DFT results

At the r2SCAN level, Mg₄TiSnO₈ (space group F4̄3m, #216) shows a formation energy of -2.9 eV per atom.

Experimentally, unstrained AlN (wurtzite, P63mc) has a band gap of 5.9 eV (300 K). At the HSEsol level, wurtzite aluminum nitride (space group P6₃mc, #186) (using the GaN cell parameters) shows a theoretical smallest direct gap of 4.805 eV.

According to PBE, HfTaC₂ (space group P4/mmm, #123) has a lowest optical phonon at the zone centre (negative if imaginary) of 157.7 cm⁻¹.

In experiments on ZrOS (P213), the volume is 15.40 Å³/atom (diffraction). At the PBEsol level, cubic zirconium oxysulfide shows a volume of 15 Å³ per atom.

At the PET-OMat-S (machine-learned potential) level, TiSiC₂ (space group Cm, #8) shows a volume of 12 Å³ per atom.

According to vdW-DF-cx, Ge₃Ga₂Te₆ (space group R3m, #160) (ε_biax = +1% in the (0001) plane) has a density of states within about 0.4 eV of the Fermi level of 0.326 states/eV per atom, an energy relative to the unstrained cell of 1.695 meV/atom and a mean in-plane stress, positive in tension of 0.931 GPa.

According to PET-OMat-S (machine-learned potential), MnNiCl₄ (space group Cmmm, #65) has a volume of 21 Å³ per atom.

According to LDA, ScZnGe (space group P6̄2m, #189) has a formation energy of -0.6 eV per atom.

At the PBE level, AuAgIn₆ (space group R3̄m, #166) shows a formation energy of 0.0 eV per atom.

According to SevenNet-0 (machine-learned potential), a nanosheet of GeSb₂Se₄ (remark: doubtful: it includes the strain energy of another functional's geometry) has a formation energy of -0.3 eV per atom.

According to PBEsol, Ag3CdNiSe4 (space group P-43m) (spins alternating (001) planes) has a net magnetic moment of 0.0 μB per atom.

At the rev-vdW-DF2 level, Ge₂InGaSe₅ (space group P3m1, #156) shows a volume of 23 Å³ per atom.

At the PBEsol level, a nanosheet of zirconium monochloride (ZrCl) (in-plane εxx = εyy = +1.6%) shows a lowest optical phonon at the zone centre (negative if imaginary) of 86.04 cm⁻¹.

At the r2SCAN level, SnPbZrTiO₆ (space group Imm2, #44) (remark: doubtful) shows a mean electron effective mass of 1.04 electron masses.

According to MACE-MPA-0 (machine-learned potential), BaAl₂TiO₆ (space group P2₁/m, #11) has a shear modulus (Hill average) of 33.53 GPa and a Young's modulus (Hill average) of 81.61 GPa.

Experimentally, unstrained TaN (P-6m2) has a volume of 10.78 Å³/atom (diffraction). According to LAK, WC-type tantalum mononitride (ε_biax = -2% in the (0001) plane) has a volume of 11 Å³ per atom.